Calculated properties

Y$_3$Se$_4$ (yttrium selenide) [C2/m]
functional: r2SCAN+rVV10
shear modulus: 40 GPa
modulus of elasticity: 100 GPa

Ag$_4$O$_4$STe [P2$_1$3]
functional: r2SCAN+rVV10
shear modulus: 17 GPa
modulus of elasticity: 46 GPa

Li3Sc5Se8 [R-3m]
functional: DFT-r2SCAN
shear modulus: 43 GPa
modulus of elasticity: 105 GPa

Pb6Te5 [C2/m]
functional: r2SCAN+rVV10
shear modulus: 15 GPa
modulus of elasticity: 38 GPa

Mg5Rh6Ge [Immm]
functional: DFT-r2SCAN
shear modulus: 77 GPa
modulus of elasticity: 194 GPa

La2GeP [Cmcm]
functional: DFT-r2SCAN
shear modulus: 40 GPa
modulus of elasticity: 101 GPa

Ba$_3$Ge$_2$N$_2$ [P2$_1$/m]
functional: DFT-r2SCAN
shear modulus: 23 GPa
modulus of elasticity: 60 GPa

MgHf$_4$N$_5$ (magnesium hafnium nitride) [I4/m]
functional: DFT-r2SCAN
shear modulus: 182 GPa
modulus of elasticity: 443 GPa

HgTe (mercury telluride) [F$\bar{4}$3m]
functional: DFT-r2SCAN
shear modulus: 14 GPa
modulus of elasticity: 37 GPa
measured: shear modulus = 14.6 GPa (290 K, Hill average from single-crystal stiffnesses), Young's modulus = 39.4 GPa (290 K, Hill average from single-crystal stiffnesses)

Ti3CBi [Pm-3m]
functional: DFT-r2SCAN
shear modulus: 38 GPa
modulus of elasticity: 105 GPa

Sm$_2$Te$_3$ (samarium(III) telluride) [Pnma]
functional: DFT-r2SCAN
shear modulus: 28 GPa
modulus of elasticity: 72 GPa

Ca$_6$ZrS$_8$ (calcium zirconium sulfide) [Fm$\bar{3}$m]
functional: DFT-r2SCAN
shear modulus: 37 GPa
modulus of elasticity: 91 GPa

RbCuZrTe3 [P21/m]
functional: DFT-r2SCAN
shear modulus: 13 GPa
modulus of elasticity: 34 GPa

ordered Ag$_2$Te$_{0.5}$Se$_{2.5}$ [I4/m]
functional: r2SCAN+rVV10
shear modulus: 24 GPa
modulus of elasticity: 65 GPa

VPd2Cu [I4/mmm]
functional: DFT-r2SCAN
shear modulus: 79 GPa
modulus of elasticity: 205 GPa

Mg16TiAl12 [I-43m], no spin
functional: DFT-r2SCAN
shear modulus: 18.2 GPa
modulus of elasticity: 49.3 GPa

CaVO$_2$ (calcium vanadium oxide) [I4$_1$/amd]
functional: r2SCAN+U
shear modulus: 91 GPa
modulus of elasticity: 227 GPa

BiGa2Se4 [P4/nnc]
functional: r2SCAN+rVV10
shear modulus: 21 GPa
modulus of elasticity: 49 GPa

NaMg4P3 [R-3m]
functional: r2SCAN+rVV10
shear modulus: 33 GPa
modulus of elasticity: 80 GPa

Ag$_3$Mg$_2$O$_6$Sb [R$\bar{3}$c]
functional: DFT-r2SCAN
shear modulus: 41 GPa
modulus of elasticity: 112 GPa

Ni$_3$TeO$_6$ (nickel orthotellurate) [R3]
functional: r2SCAN+U
shear modulus: 86 GPa
modulus of elasticity: 224 GPa

intermetallic Ba$_2$Cd$_3$Bi$_4$ [Cmce]
functional: r2SCAN+rVV10
shear modulus: 19 GPa
modulus of elasticity: 50 GPa

orthorhombic magnesium silicon nitride
functional: DFT-PBEsol
shear modulus: 104 GPa
modulus of elasticity: 260 GPa
measured: shear modulus = 113 GPa (powder), Young's modulus = 281 GPa (ceramic)

In$_4$Sb$_3$Se [I$\bar{4}$2m]
functional: r2SCAN+rVV10
shear modulus: 10 GPa
modulus of elasticity: 27 GPa

intermetallic Nb$_7$Mo$_5$ [Cmmm]
functional: DFT-r2SCAN
shear modulus: 66 GPa
modulus of elasticity: 180 GPa

BaCa$_5$O$_6$ (barium calcium oxide) [C2/m]
functional: DFT-r2SCAN
shear modulus: 65 GPa
modulus of elasticity: 162 GPa

AgCd$_2$InS$_4$ (silver cadmium indium sulfide) [Pmn2$_1$]
functional: DFT-r2SCAN
shear modulus: 16 GPa
modulus of elasticity: 44 GPa

YAl$_2$ (yttrium dialuminide) [Fd$\bar{3}$m]
functional: DFT-r2SCAN
shear modulus: 69 GPa
modulus of elasticity: 163 GPa

Ta2Co [I4/mcm]
functional: DFT-r2SCAN
shear modulus: 82 GPa
modulus of elasticity: 221 GPa

NiZr$_2$N$_2$ (nickel zirconium nitride) [I4/mmm]
functional: DFT-PBEsol
shear modulus: 139 GPa
modulus of elasticity: 351 GPa

Al$_2$(C$_8$H$_{22}$N$_2$)(PO$_4$)$_2$F$_2$ [P$\bar{1}$]
functional: r2SCAN+D4
shear modulus: 8 GPa
modulus of elasticity: 20 GPa

SiSe (silicon monoselenide) [Pnma]
functional: r2SCAN+rVV10
shear modulus: 18 GPa
modulus of elasticity: 42 GPa